Calculated properties

Crystal; Space group; System; Method; Remark; Result; measured
BaAg2GeSe4; I222; -; HSE; -; theoretical minimum vertical gap between the valence and conduction bands 0.92 eV; band gap 1.57 eV (298 K, diffuse reflectance)
rhombohedral yttrium scandium sulfide (YScS2); R-3m; -; GGA-PBEsol; -; "ω_log 17.2 meV; λ_L (clean limit) 40 nm; coherence length ξ of the defect-free superconductor 165 nm; relative width of the superconducting gap distribution on the Fermi surface 60 %; electron–phonon coupling constant times mean square phonon energy 274 meV²"; -
ThCr2Si2-type Co2SmP2; -; -; r²SCAN; 4f levels left out; theoretical band gap E_g 0.00 eV; -
cubic titanium technetium antimonide (TiTc2Sb); Fm-3m; element: Sb; PBEsol, harmonic; -; "minimum PBEsol ω_opt at Γ (< 0 if imaginary) 208 1/cm; PBEsol wavenumber of the highest mode at q = 0 with no LO-TO correction 219 1/cm; lowest phonon frequency at cell-doubling q-points (PBEsol, negative if imaginary) 106 1/cm; PBEsol frequency of the most unstable phonon mode (negative, or 0 if no mode is unstable) 0 1/cm; maximum lattice vibrational frequency at the PBEsol level 267 1/cm; PBEsol mean phonon frequency ⟨ω⟩ 191 1/cm"; -
rhombohedral zirconium indium lead carbide (Zr3In2Pb3C2); R-3m; -; r²SCAN; -; net magnetization 0.00 μB/atom; -
zirconium carbosulfide MAX phase; P63/mmc; -; PBEsol, quasi-harmonic to first order; -; "average linear thermal expansion coefficient at 300 K (PBEsol) 6.3 ppm/°C; DFT-PBEsol average linear TEC in the range 300–1000 K 7.3 ppm/°C; GGA-PBEsol mean Grüneisen coefficient at 300 K 1.48"; linear thermal expansion coefficient 8.8 10⁻⁶/K (211 MAX phase, polycrystal, dilatometry)
rhombohedral Ba-Cu-Ga compound BaCu2Ga; R-3m; -; r²SCAN; -; "ρ_ph(300 K) along the most conductive axis 15.56 μΩ·cm; ratio of the largest to the smallest principal resistivity 9.10; Ziman resistivity ρ_e-ph at T = 77 K (r²SCAN) 4.77 μΩ·cm; temperature coefficient of resistivity (TCR) due to electron-phonon scattering at 300 K, calculated with r2SCAN 0.34 % per K; Drude relaxation time at 300 K (r2SCAN) 8.1 fs; unscreened plasma frequency ω_p from the r²SCAN functional 5.22 eV"; -
CsMo2SbO8; Pcc2; -; r²SCAN; -; CBM effective mass 3.97 m0; -
monoclinic cesium hexabromobismuthate(III); P21/c; -; r2SCAN+rVV10; without LO-TO splitting; maximum zone-center phonon frequency (no LO-TO splitting) 159 1/cm; -
triclinic sodium tetrachlorobismuthate; P-1; -; r2SCAN+rVV10; -; ε(0) 17.8; -
K2SnI4; C2/m; -; r2SCAN+rVV10 with independent particles and HSE06's gap, at 589 nm; -; "refractive-index anisotropy Δn at 589 nm (when below the direct energy gap) 0.168; refractive index at 589 nm (for photon energies below the direct gap) 2.13"; -
tetragonal InPS4; I-4; -; r²SCAN; -; "density 3.04 g/cm³; energy relative to the most stable decomposition products -7 meV/atom; cohesive energy E_c 3.43 eV atom⁻¹"; density 3.16 g/cm³ (tetragonal)
monoclinic Zr5Ba5Ge2S19; P21/m; -; HSE; -; theoretical minimum vertical gap between the valence and conduction bands 1.86 eV; -
cubic actinium aluminum carbide (Ac3AlC); Pm-3m; -; r²SCAN; -; net magnetization 0.00 μB/atom; -
KNa4In2; C2/m; -; r²SCAN; -; mean atomic volume 31.1 Å3/atom; -
TiTa2; P-3m1; -; r²SCAN; -; mean atomic volume 17.7 Å3/atom; -
cubic perovskite CsCdF3; Pm-3m; -; r2SCAN, of the electrons alone, at long wavelengths; -; "refr. index 1.585; optical anisotropy Δn 0.000"; -
tetragonal rubidium lithium selenide (RbLiSe); P4/nmm; -; r2SCAN+rVV10; -; "pressure coefficient of the mean refractive index 10.30 10⁻³ per GPa; stress-optical constant C_max 15.7 per TPa; maximum acousto-optic figure of merit M_2 for longitudinal waves 6.67 10⁻¹⁵ s³/kg; maximum n⁷p²/(ρv) for Brillouin scattering 175.9 10⁻⁹ m² s/kg"; -
triclinic RbSb2PO12S2; P-1; -; the Bethe-Salpeter equation (on r2SCAN's bands, from G0W0's gap); -; theoretical E_opt (lowest bright exciton, QP gap from G0W0) 5.92 eV; -
cubic SnBa2TeO6; Fm-3m; -; r2SCAN+rVV10; -; "hole effective mass in the heaviest direction 0.65 m0; vertical energy spacing from the valence band edge to the next band below 2.32 eV; minimum energy separation to the next conduction band for states near the CBM 3.05 eV; closest approach in energy of the top valence band to the next lower band around the VBM 2.22 eV; max(⟨m_e*⟩, ⟨m_h*⟩) 0.65 m0; electron–hole mass asymmetry (larger mean mass divided by smaller) 2.36"; -
hexagonal lithium manganese copper arsenide (Li3MnCuAs2); P63mc; -; r²SCAN; -; "m*_DOS,e 2.43 m0; smallest principal value of the conduction-band effective mass tensor 0.74 m0; m*_e along the heaviest axis 1.40 m0; energy separation to the next conduction band at the CBM 0.01 eV; m*_DOS,h 1.38 m0; m_h* along the lightest direction 0.21 m0"; -
Mg2HfRu2; I4/mmm; -; r²SCAN; -; "width of the energy window where the principal components of Re ε differ in sign 0.00 eV; chroma 6; lightness L* 74; CIELAB a* 0.00; b* value 6; minimum plasma energy over polarizations 4.09 eV"; -
molybdenite (molybdenum disulfide); P63/mmc; -; r2SCAN+rVV10; -; "density 4.86 g/cm³; energy relative to the most stable decomposition products 5 meV/atom; cohesive energy E_c 5.04 eV atom⁻¹"; density 5.05 g/cm³ (molybdenite, calculated from X-ray cell), cohesive energy 5.18 eV per atom
cubic yttrium technetium hydride (Y2TcH6); Fm-3m; -; a learned potential, on a structure that the potential relaxed and DFT didn't; -; "MLIP-relaxed volume (no DFT relaxation) 9.74 Å3/atom; MLIP formation energy (MLIP-relaxed structure, no DFT relaxation) -0.568 eV atom⁻¹; ΔE_MLIP vs. competing phases (MLIP-relaxed, not DFT-relaxed) 40 meV/atom"; -